SnSi5C6 (space group P3m1) was studied in HSE06@PBE, where its calculated E_gap equals 1.60 eV.

O3-sodium nickelate (space group R-3m, no. 166) was studied in RPBE, where its net magnetization equals 0.25 μB per atom.

TaNbO4 (space group P-3m1, no. 164) was studied in PBE+D3(BJ), where its enthalpy of formation equals -2.28 eV per atom.

Gd2Fe7P4 (space group Pmn21) was studied in PBE+U, where its cell volume per atom equals 13.6 A^3/atom.

Zn2HfGeO6 (space group R3, no. 146) was studied in SevenNet-l3i5 (machine-learned potential), where its compression modulus equals 190 GPa.

Within GGA-PBEsol, Fe2PtPd (space group P4/mmm) (spins alternating (100) planes) is found to have a D(E) averaged from about 0.4 eV below to about 0.4 eV above E_F of 1.550 states/eV per atom, a maximum local spin moment of 2.709 Bohr magnetons and an energy difference E − E(FM start) of 276.8 meV per Fe atom.

Within GGA-PBEsol, GeSiO4 (space group P2, no. 3) (-1% axial strain in the [001] direction) is found to have a cell volume per atom of 13.1 A^3/atom.

Within PET-OMat-S (machine-learned potential), CuAu-ordered GaAlN2 (+3% (110) biaxial strain) is found to have a strain energy of 16.39 meV/atom and a mean in-plane normal stress in the tension-positive convention of 7.541 GPa.

GeSSe (space group Cc, no. 9) (-1% axial strain in the [001] direction) was studied in PET-OMAD-S (machine-learned potential), where its strain energy equals 0.327 meV/atom and its uniaxial stress (+ tensile, − compressive) equals -0.399 GPa.

antifluorite Rh2As was studied in r²SCAN, where its elastic stiffness constant C44 equals 54.32 GPa, its Poisson's ratio (Hill) equals 0.336, its polycrystalline longitudinal sound velocity equals 5.575 km s⁻¹, its transverse elastic wave velocity in the polycrystal equals 2.768 km s⁻¹ and its elastic-constant Debye temperature T_D equals 371.8 K.

When Co2Si (Pnma) is measured, the volume is 10.89 Å³/atom (diffraction). Within GGA-PBE, dicobalt silicide (Co2Si) (space group P6_3/mmc, no. 194) is found to have a cell volume per atom of 10.7 A^3/atom.

Within LDA, CsCl-type ruthenium monosilicide (space group Pm-3m, no. 221) is found to have a D(E) averaged from about 0.2 eV below to about 0.2 eV above E_F of 0.116 states/eV per atom.

A two-dimensional (2D) nanosheet of vanadium disulfide (VS2) (uniaxially strained in-plane by +1.5%, normal to a shortest lattice vector) was studied in GGA-PBEsol, where its calculated E_gap equals 0.00 eV.

A two-dimensional (2D) nanosheet of HfSSe (in the unit cell of MoSSe) was studied in MACE-MPA-0 (machine-learned potential), where its lowest optical phonon frequency at Γ (imaginary shown as negative) equals 68.60 cm^-1.

ZnGaS2Cl (space group P2/m, no. 10) (4.5 GPa) was studied in GGA-PBE, where its cell volume per atom equals 19.3 A^3/atom.

Bi2Sb2Se3Te3 (space group Pm, no. 6) (applied [100]–[010] shear of +3%) was studied in LDA, where its strain energy equals 2.633 meV/atom and its shearing stress equals 0.959 GPa.

Within SevenNet-l3i5+D3(BJ) (machine-learned potential), LiCaGaAs2 (space group P3m1, no. 156) is found to have a cell volume per atom of 20.5 A^3/atom.

Within GGA-PBEsol, HfZr3O8 (space group P-4m2, no. 115) (-2.4% (001) biaxial strain) is found to have an average electron effective mass of 0.90 m0.

Within SCAN, TiV2NbO8 (space group C2/m, no. 12) is found to have a D(E) averaged from about 0.4 eV below to about 0.4 eV above E_F of 0.286 states/eV per atom, a spin polarisation near the Fermi level of 98.81 % and a maximum local spin moment of 1.419 Bohr magnetons.

Within GFN1-xTB (tight binding), In3Ga2N5 (space group Cm) (+1.5% uniaxial strain along [010]) is found to have a cell volume per atom of 15.4 A^3/atom.

Within BKS (force field), silicon dioxide (SiO2) (space group C2/m, no. 12) is found to have an E − E_anatase of 84.67 meV/atom.

Zr2TaNb2N5 (space group Imm2, no. 44) (+2% axial strain in the [100] direction) was studied in r²SCAN, where its calculated E_gap equals 0.00 eV.

CdV2SnO6 (space group R3, no. 146) was studied in PET-OMat-S (machine-learned potential), where its cell volume per atom equals 12.9 A^3/atom.

SrCaTa2O6 (space group Imm2, no. 44) (-2.4% (001) biaxial strain) was studied in r²SCAN, where its distance from strontium to the furthest atom in its first coordination sphere equals 3.295 Å and its out-of-plane strain normal to (001) equals 2.118 %.

Within PET-OMAD-S (machine-learned potential), Ta2WMoAl12 (space group Pmmm, no. 47) (applied [001]–[010] shear of +4.5%) is found to have a strain energy of 8.525 meV/atom and a shearing stress of 3.947 GPa.

MgHfO3 (space group R3m) was studied in GGA-PBE, where its lowest optical phonon frequency at Γ (imaginary shown as negative) equals -66.59 cm^-1, its average ε_∞ equals 3.894, its long-wavelength index of refraction (isotropic average) equals 1.973 and its refractive index difference n_e − n_o equals -0.041.

Within GGA-PBE, ScAlN2 (space group P3m1) (at 5 GPa) is found to have a calculated min. direct gap of 3.313 eV.

TiWO5 (space group Pmm2) (+1.6% uniaxial strain along [010], other dimensions held) was studied in r²SCAN, where its strain energy equals 2.490 meV/atom and its uniaxial stress (+ tensile, − compressive) equals 4.200 GPa.

Within MACE-MPA-0 (machine-learned potential), RhIrO4 (space group Pmn21) (+2.25% uniaxial strain along [100]) is found to have a cell volume per atom of 11.1 A^3/atom.

Sr2HfTaO6 (space group P4/mmm) was studied in r²SCAN, where its enthalpy of formation equals -3.35 eV per atom.

In the lab, SiC (F-43m) shows a bulk modulus of 224 GPa (β (cubic)). 3C-SiC (space group F-43m) was studied in GGA-PBE, where its compression modulus equals 212 GPa.

Within GGA-PBEsol, RbKTe3 (space group Cmc2_1, no. 36) is found to have an enthalpy of formation of -0.69 eV per atom.